[PET-MAD-S 1.6 (machine-learned potential)] SnGe₇ [R3, no. 146]: volume = 22.4 Å³ per atom
[vdW-DF-cx] CaCl2-type calcium bromide: volume = 32.2 Å³ per atom [experiment: volume 32.74 Å³/atom (diffraction)]
[r2SCAN] anatase TiO2 [I41/amd], -1.5% uniaxial strain along [001]: volume = 11.4 Å³ per atom [experiment: unstrained TiO2 (I41/amd): volume 11.35 Å³/atom (298 K, diffraction)]
[PBE] 2H-copper indium oxide, +3.6% equibiaxial strain in (0001): volume = 14.9 Å³ per atom [experiment: unstrained CuInO2 (R-3m): volume 13.60 Å³/atom (diffraction)]
[LDA] Sn [Pm-3m], started as Pm-3m: volume = 27.0 Å³ per atom [experiment: Sn (I41/amd): volume 27.05 Å³/atom (diffraction)]
[PBEsol] Ir4GeSi3 [R3]: volume = 13.5 Å³ per atom
[r2SCAN] WMoN2 [Imm2]: volume = 10.1 Å³ per atom
[r2SCAN] WMoC₂ [Pmm2, no. 25], [010] axis strained uniaxially by -0.8%: volume = 10.4 Å³ per atom
[PET-MAD-S 1.6 (machine-learned potential)] In2BAlN4 [Cm]: volume = 11.8 Å³ per atom
[PET-OMat-S (machine-learned potential)] HfZr₂N₃ [P6₃/mmc, no. 194]: volume = 12.0 Å³ per atom
[optB88-vdW] PbZnSTe [P4/mmm], at 1.5 GPa: volume = 26.3 Å³ per atom
[PBE] PbCdSe₂ [P3m1, no. 156]: volume = 34.7 Å³ per atom